Computed values

crystal; space group; case; theory; remark; result; lab value
Ga5P2As3; R3m; -; PET-OMat-S (machine-learned potential); -; volume 23 Å^3/atom; -
ordered Ca0.75Sr0.25(111); Pm-3m, #221; film thickness 12.9 Å; r²SCAN; -; "mean nearest-neighbour distance 3.951 Å; height difference between the highest and lowest nuclei in the film 10.03 Å; shortest interatomic distance 3.928 Å"; -
ordered Mg0.25Zn0.75O(11-20); P3m1, #156; film thickness 4.9 Å; GGA-PBE; -; EA 4.0 eV; -
Ti2Ag(110); I4/mmm, #139; film thickness 16.1 Å; GGA-PBE; -; workfunction 3.8 eV; -
GeO2; P63/mmc, #194; -; HSEsol; -; theoretical VBM–CBM gap 4.9 eV; GeO2 (rutile, P42/mnm): band gap = 4.6 eV
CdI2-type MgI2; -; S-for-I substitution, substitution level 1/18; LAK; -; "net μ_spin per cell 1 μ_B; highest spin magnetic moment among all atomic sites 0.465 μ_B"; -
Cs2YAgCl6; Fm-3m, #225; Zn-for-Ag substitution, substitution level 1/4; GGA-PBEsol; -; "unit-cell edge length a 10.57 Å; average distance from the dopant site to its 6 nearest neighbors 2.677 Å; relative change in volume per atom 0.130 %"; -
YNi2B2C(100); I4/mmm, #139; film thickness 5.3 Å; PET-OMat-S (machine-learned potential); -; surface energy γ 2.1 J/m^2; -
wurtzite CdTe; P63mc; -; PET-OMat-S (machine-learned potential); -; volume 36 Å^3/atom; CdTe (F-43m): volume = 34.01 Å³/atom (diffraction)
fcc Ag; -; -; PW91; doubtful; DOS within ~0.4 eV of E_F 0.273 states/eV per atom; -
rock-salt MgSe; Fm-3m; (001) surface, 5.4 Å film; PET-MAD-S 1.6 (machine-learned potential); -; surface energy γ 0.4 J/m^2; -
LiGaSSe; Pmn21; (100) surface, 7.8 Å film; GGA-PBE; doubtful: it includes the strain energy of another functional's geometry; surface energy γ 0.3 J/m^2; -